Experiment gives TaLiO3 (R3c) a formation enthalpy of -1416 kJ/mol (rhombohedral, powder, 298 K, oxide melt solution calorimetry with thermochemical cycle).
Task: estimate the WC result for ferroelectric TaLiO$_3$ in R3c.
Answer: formation energy -2.93 eV per atom

Task: estimate the PBE result for In$_3$YN$_4$ in Cmmm.
Answer: calculated band gap 0.00 eV

Q: What does LDA give for O substituting for C (next to 3 Nb and 2 Ta) in NbTaC$_2$ in P$\bar{6}$m2 (substituted fraction x = 1/16)?
A: The density of states within about 0.4 eV of the Fermi level is 0.414 states/eV per atom.

Task: estimate the PBE result for a neutral S-on-Pb antisite defect in galena (PbS) in Fm$\bar{3}$m (simulation box of 32 atoms) (remark: doubtful: the moment doesn't fit the electron count, so bands are partly filled on this k-mesh).
Answer: net spin moment of the cell 1.882 μB and largest spin moment on one atom 0.780 μB

Task: estimate the RPBE result for a (100) slab of WTaGe$_2$Si$_2$ (~8 Å thick, indexed on the ordered crystal's axes, outermost Ge replaced by C) (remark: doubtful).
Answer: density of states within about 0.2 eV of the Fermi level 0.522 states/eV per atom

Task: estimate the PBEsol result for the Ni$_3$Mg$_4$(001) surface in C2/m (thickness t = 10.7 Å).
Answer: density of states within about 0.2 eV of the Fermi level 0.696 states/eV per atom

Q: What does rev-vdW-DF2 give for a two-dimensional (2D) nanosheet of tungstenite (WS$_2$) in P6$_3$/mmc (1-layer slab)?
A: The mean distance to the nearest neighbour is 2.415 Å, the height between the outermost atoms is 3.154 Å and the lattice constant a is 3.168 Å.

Task: estimate the LDA result for BeMnTi$_2$ in Fm$\bar{3}$m.
Answer: density of states within about 0.4 eV of the Fermi level 0.664 states/eV per atom

Q: What does PBEsol give for Ti$_2$HfN$_3$ in C2/c?
A: The mean distance from Hf to its 6 nearest neighbours is 2.178 Å.

Q: What does PBEsol+D3(BJ) give for Cd$_8$S$_4$TeSe$_3$ in P3m1?
A: The mean electron effective mass is 0.07 electron masses.

In the lab, GaAlO3 (alloy, R-3c) shows a band gap of 6.45 eV (film, XPS energy-loss onset).
Q: What does HSE06@PBE give for the monoclinic GaAlO$_3$(100) surface (thickness t = 20.9 Å)?
A: The calculated smallest direct gap is 4.303 eV.

Q: What does PBEsol give for the MoTiC(11$\bar{2}$0) surface in P3m1 (thickness t = 6.0 Å)?
A: The mean distance to the nearest neighbour is 2.036 Å, the distance between the film's outermost nuclei is 4.486 Å and the shortest distance between two atoms is 1.969 Å.

In the lab, undoped Al2Se3 (wurtzite, P63mc) shows a band gap of 3.1 eV (298 K).
Q: What does PBE+D3 give for a neutral native Al interstitial in Al$_2$Se$_3$ in R3 (simulation box of 40 atoms) (remark: doubtful)?
A: The calculated widest gap near the Fermi level is 0.819 eV.

Task: estimate the PBEsol result for a (0001) slab of Sn$_2$Hf (~13 Å thick, outermost Sn replaced by Sb).
Answer: work function 4.19 eV

Task: estimate the PBE result for Al substituting for Ni in NiIrLaAs$_2$ in Cmme (substituted fraction x = 1/6).
Answer: density of states within about 0.4 eV of the Fermi level 0.453 states/eV per atom

In experiments on Cs2O (R-3m), the electron affinity is 0.6 eV.
Q: What does HSE06@PBE give for the anti-CdCl2-type Cs$_2$O(11$\bar{2}$0) surface (thickness t = 18.6 Å)?
A: The electron affinity is 1.18 eV.

Experimentally, HfO2 (phase not stated) has an electron affinity of 2.5 eV.
Q: What does PBEsol give for the rutile HfO$_2$(001) surface (thickness t = 8.0 Å)?
A: The electron affinity is 1.99 eV.

Q: What does r2SCAN+SOC give for the ScGa$_2$InN$_4$(11$\bar{2}$0) surface in P3m1 (thickness t = 6.7 Å) (remark: doubtful: it includes the strain energy of another functional's geometry)?
A: The surface energy is 1.46 J/m².

Q: What does PBEsol give for the (010) surface of GaAl2P3 in Imm2 (5.8 Å film)?
A: The surface energy is 1.08 J/m².

Q: What does LDA give for a (111) slab of purple plague (AuAl$_2$) in Fm$\bar{3}$m (thickness t = 13.9 Å)?
A: The density of states within about 0.2 eV of the Fermi level is 0.442 states/eV per atom.

Task: estimate the r2SCAN result for tsumoite (BiTe).
Answer: calculated gap between filled and empty levels 0.058 eV

Task: estimate the r2SCAN result for the AlIn$_2$Sc$_2$N$_5$(100) surface in C2/m (thickness t = 9.1 Å).
Answer: surface energy 2.75 J/m²

Task: estimate the r2SCAN result for PNbS$_4$ in I$\bar{4}$.
Answer: volume 25.8 Å³ per atom

Task: estimate the r2SCAN result for the (010) surface of GeSc2SeTe3 in Imm2 (8.7 Å film).
Answer: electron affinity 4.16 eV

Task: estimate the revPBE result for W substituting for Zr in ZrHfN$_2$ in P4/mmm (doped at 1 in 8, biaxially strained by -0.8% in the (001) plane) (remark: doubtful).
Answer: density of states within about 0.4 eV of the Fermi level 0.302 states/eV per atom

Experimentally, KZnF3 (Pm-3m) has a volume of 13.29 Å³/atom (diffraction).
Q: What does PET-MAD-S 1.6 (machine-learned potential) give for perovskite KZnF3 in Pm-3m?
A: The volume is 13.2 Å³ per atom.

Task: estimate the PET-OMat-S (machine-learned potential) result for AgP$_2$BiSe$_6$ in P2$_1$.
Answer: shear modulus (Hill average) 6.47 GPa, Young's modulus (Hill average) 16.75 GPa, highest zone-centre vibration of the computed cell 457.9 cm⁻¹, Poisson's ratio (Hill average) 0.294, longitudinal speed of sound in a polycrystal 2.149 km/s and transverse speed of sound in a polycrystal 1.161 km/s

Q: What does r2SCAN+rVV10 give for a two-dimensional (2D) nanosheet of InOBr in Pmmn (2-layer slab)?
A: The mean electron effective mass is 0.31 electron masses.

Task: estimate the HSE06+D3(BJ) result for Al$_2$PAs in R3m.
Answer: calculated smallest direct gap 2.914 eV

Task: estimate the PBE result for NiPtFe$_2$ in Pmmm.
Answer: formation energy -0.16 eV per atom

Task: estimate the rev-vdW-DF2 result for a two-dimensional (2D) nanosheet of Bi$_2$MnS$_4$ in R$\bar{3}$m (1-layer slab).
Answer: mean distance to the nearest neighbour 2.672 Å, height between the outermost atoms 9.629 Å and lattice constant a 3.909 Å

Task: estimate the PET-OMat-S (machine-learned potential) result for the Mo$_2$W$_3$(010) surface in Fmmm (thickness t = 9.0 Å).
Answer: surface energy 3.04 J/m²